Simulation summary

According to r2SCAN, orthorhombic Mn2NiPtSi2 (Pmc21) has a theoretical E_gap of 0.00 eV.
At the r2SCAN level, monoclinic CoAl2 (C2/m) shows a theoretical E_gap of 0.00 eV.
At the r2SCAN level, Al2SiN3 (Pmn21) shows a theoretical E_gap of 2.53 eV.
According to r2SCAN, Sr3LaWN5 (Cmcm) has a theoretical E_gap of 1.37 eV.
When WO3 (P-1) is measured, the band gap is 2.59 eV (triclinic, powder, UV-Vis diffuse reflectance). At the GW (G0W0@HSE06) level, triclinic WO3 shows a theoretical E_gap of 3.50 eV.
At the HSE06 level, C5HB2N2 (R-3m) shows a theoretical E_gap of 2.80 eV.
According to HSE06, BeV2O6 (P43212) has a theoretical E_gap of 4.30 eV.
At the r2SCAN level, triclinic MgPtMoO6 (P-1) shows a theoretical E_gap of 0.72 eV.
According to r2SCAN, orthorhombic Ba2NiRuTe6 (P21212) has a theoretical E_gap of 0.00 eV.
According to r2SCAN, monoclinic Ba2SnO3 (P21/c) has a theoretical E_gap of 2.68 eV.
At the r2SCAN level, monoclinic Ag2PtHfO5 (P21/m) shows a theoretical E_gap of 0.98 eV.
According to r2SCAN+rVV10, monoclinic NbO(SeO3)F (P21/c) has a theoretical E_gap of 3.30 eV.
According to r2SCAN, monoclinic Li2RuNbO6 (Pc) has a theoretical E_gap of 0.74 eV.
At the r2SCAN level, tetragonal PtGeO4 (P-421m) (spin-unpolarized) shows a theoretical E_gap of 1.20 eV.
At the r2SCAN level, Mn2Ni2SbAs (F-43m) shows a theoretical E_gap of 0.00 eV.
At the r2SCAN level, triclinic Sr3BiO5 (P1) shows a theoretical E_gap of 2.30 eV.
When NiS (P63/mmc) is measured, the band gap is 0.15 eV (hexagonal NiAs-type, low-temperature phase, single crystal, optical reflectivity). According to HSE06, hexagonal NiS has a theoretical E_gap of 2.14 eV.
According to r2SCAN, orthorhombic Cr4S5 (Cmcm) has a theoretical E_gap of 0.00 eV.
According to r2SCAN, hexagonal Cu3GeO5 (P63/mmc) has a theoretical E_gap of 0.00 eV.
At the GW (G0W0@HSE06) level, tetragonal K4CdSF4 (I4/mmm) shows a theoretical E_gap of 1.89 eV.
At the optB86b-vdW level, monoclinic CO2 (C2) shows a theoretical E_gap of 5.20 eV.
At the PBEsol level, MoCrInC (P-6m2) shows a theoretical E_gap of 0.00 eV.
At the GW (G0W0@r2SCAN) level, monoclinic Rb6As2TeSe3S4 (P21/m) shows a theoretical E_gap of 3.53 eV.
According to r2SCAN+U, LiFe3Pt2O9 (P63/mcm) has a theoretical E_gap of 1.29 eV.